DFT results

| formula | symmetry | case | method | remark | result | observed |
|---|---|---|---|---|---|---|
| Zn3CTe | Pmmm | under an applied pressure of 8 GPa | LDA | - | longest distance from Te to its first shell of neighbours 2.628 Å; change in volume -7.141 % | - |
| Mo2Ta2Se3Te5 | - | nanosheet | PBEsol | doubtful | work function 4.73 eV | - |
| nantokite (CuCl) | - | - | PBEsol | - | elastic Debye temperature 220.9 K | Debye temperature = 179 K |
| Ag2Cl3 | R-3c | - | r2SCAN | - | density 4.677 g/cm³; mean distance to the nearest neighbour 2.629 Å; lattice constant a 6.588 Å; lattice constant c 18.26 Å; mean distance from the Cl site to its 4 nearest neighbours 2.660 Å | - |
| Pd2Si | Fm-3m | - | PBE | - | lowest optical phonon at the zone centre (negative if imaginary) 180.4 cm⁻¹ | - |
| Zn6GaAl3O12 | Cm | -2% [001] uniaxial strain | MACE-MPA-0 (machine-learned potential) | - | energy relative to the unstrained cell 1.727 meV/atom; uniaxial stress, positive in tension -2.486 GPa | - |
| WMoS2Se2 | P-3m1 | +1% uniaxial strain along [1-100] | r2SCAN+D3(BJ) | - | mean transverse strain -0.185 % | - |
| PbBr2 | P42/mnm | -1% equibiaxial strain in (001) | MACE-MPA-0+D3(BJ) (machine-learned potential) | - | volume 38.0 Å³/atom | unstrained PbBr2 (Pnma): volume = 30.34 Å³/atom (diffraction) |
| Cs3Rb2Br2I3 | I4/mmm | +2.4% [001] uniaxial strain | PBE | - | hole mass (harmonic mean over directions) 1.138 m_e; energy relative to the unstrained cell 2.517 meV/atom; uniaxial stress, positive in tension 0.639 GPa | - |
| Y2GeSnO7 | Cm | -1.5% equibiaxial strain in (010) | PBE | - | mean electron effective mass 0.45 m_e | - |
| Hg4S2SeTe | P3m1 | -1% biaxial strain in the (11-20) plane | PBE | - | strain normal to the (11-20) plane 1.143 % | - |
| w-AlN | - | - | PBEsol | - | shear modulus (Hill average) 119.8 GPa; Young's modulus (Hill average) 300.0 GPa; elastic constant C11 381.3 GPa; elastic constant C12 137.7 GPa; elastic constant C13 107.4 GPa | shear modulus = 130.8 GPa, Young's modulus = 300 GPa (wurtzite, ceramic), C11 = 411 GPa (wurtzite, single crystal, Brillouin scattering), C12 = 140 GPa (wurtzite, 300 K), C13 = 99 GPa |
| In3GaTeSe3 | P3m1 | +2.4% biaxial strain in the (0001) plane | HSE06 | doubtful: the gap is so narrow that the bands may be crossed or inverted | calculated smallest direct gap 0.161 eV | - |
| ScGaB2N4 | P-42m | -0.8% uniaxial strain along [110] | SCAN | - | mean electron effective mass 1.11 m_e | - |
| CaSrZr2O6 | P4/mmm | - | LDA | - | volume 13.6 Å³/atom | - |
| WMoGeSi3 | Amm2 | -1.5% [010] uniaxial strain | LDA | doubtful | density of states within about 0.2 eV of the Fermi level 0.122 states/eV per atom | - |